Calculated properties

compound, space group, case, theory, remark, formation enthalpy [eV], lab value
AlYO3, R32, "point defect v_Y⁰, 40-atom supercell, referenced to the pure elements", r²SCAN+D3(BJ)-ATM, doubtful: it includes the strain energy of another functional's geometry, 11.6, -
NbTaVC3, P3m1, "neutral vanadium antisite on the Nb site, 24-atom supercell, referenced to the pure elements", r²SCAN+rVV10, doubtful: it includes the strain energy of another functional's geometry, 0.4, -
Al6P5N, P31m, "neutral Al vacancy (site 3 of 3), 36-atom cell, from the pure elements", r²SCAN, -, 5.0, -
ZrTaBa2O6, P4/mmm, "point defect v_O⁰ (next to 2 Zr), 30-atom supercell, referenced to the pure elements", MACE-MPA-0 (machine-learned potential), -, 6.6, -
Ga2In2P3As, R3m, "point defect In_Ga⁰ (next to 1 As and 3 P), 32-atom supercell, referenced to the pure elements", PBEsol, -, 0.2, -
Te11Se, P1, "point defect Se_Te⁰ (site 1 of 6), tellurium-rich, 36 atoms/cell", MACE-MPA-0 (machine-learned potential), doubtful: it relaxed to a cell whose proportions differ from the given one's by over 8%, 0.0, -
Al2S3, R-3c, "neutral F interstitial, 30-atom cell, Al-rich", optB86b-vdW, doubtful: it includes the strain energy of another functional's geometry, -0.5, -
TiIrO4, Cmmm, "neutral Ti-on-Ir antisite, 24-atom cell, from the pure elements", PET-MAD-S 1.6 (machine-learned potential), -, -7.3, -
Zn2SeTe, R3m, "point defect Te_Se⁰, 28-atom supercell, referenced to the pure elements", LDA, doubtful: it includes the strain energy of another functional's geometry, 0.3, -
ZrN, P6_3/mmc, "point defect B_i⁰, nitrogen-rich, 36 atoms/cell", LDA, doubtful: it includes the strain energy of another functional's geometry, 4.4, -
BiCl, C2/m, "point defect v_Cl⁰ (site 2 of 2), chlorine-rich, 24 atoms/cell", rVV10, doubtful, 2.5, -
Ti3CN2, P-3m1, "point defect v_C⁰, 24-atom supercell, referenced to the pure elements", LDA, doubtful: it includes the strain energy of another functional's geometry, 1.2, -
Si3Ge5, P-43m, "point defect Si_Ge⁰ (next to 4 Ge), germanium-rich, 32 atoms/cell", LAK, -, 0.0, -
TiBa2O4, I4/mmm, "point defect v_O⁰ (next to 2 Ti), 35-atom supercell, referenced to the pure elements", MACE-MPA-0+D3(BJ) (machine-learned potential), -, 5.3, -
MoWSe4, P-6m2, "point defect Se_Mo⁰, 24-atom supercell, referenced to the pure elements", PBE+D3(BJ), -, 5.1, -
GaAs, P-3m1, "neutral As vacancy, 36-atom cell, As-rich", PBE, -, 0.0, -
ZnMgO2, Pmc2_1, "point defect v_Mg⁰, 32-atom supercell, referenced to the pure elements", MACE-MPA-0 (machine-learned potential), -, 6.7, -
Al2GaLa2As, Imm2, "point defect La_Ga⁰, 30-atom supercell, referenced to the pure elements", PW91, doubtful: it includes the strain energy of another functional's geometry, 3.6, -
SnGe7, P-43m, "neutral Ge vacancy (next to 4 Ge), 32-atom cell, Ge-rich", vdW-DF-cx, doubtful: it includes the strain energy of another functional's geometry, 2.1, -
InAgAu3, P3m1, "point defect v_Au⁰ (next to 2 Ag, 6 Au and 3 In), 30-atom supercell, referenced to the pure elements", vdW-DF2, doubtful: it includes the strain energy of another functional's geometry, -1.3, -
Bi3Se4, R-3m, "point defect Bi_Se⁰ (3-fold site), bismuth-rich, 28 atoms/cell", PBE+D3(BJ), -, -0.3, -
AuCuAl4, I422, "neutral Al-on-Cu antisite, 24-atom cell, from the pure elements", SevenNet-0 (machine-learned potential), -, 0.6, -
Pd, Fm-3m, "neutral Pd vacancy, 27-atom cell, from the pure elements", MACE-MPA-0 (machine-learned potential), -, 1.2, Pd (Fm-3m): vacancy formation energy 1.85 eV (by positron annihilation)
Cd2I3Cl, R-3m, "point defect v_Cd⁰ (next to 2 Cl and 4 I), 24-atom supercell, referenced to the pure elements", PBE+D3(BJ), doubtful, 3.5, -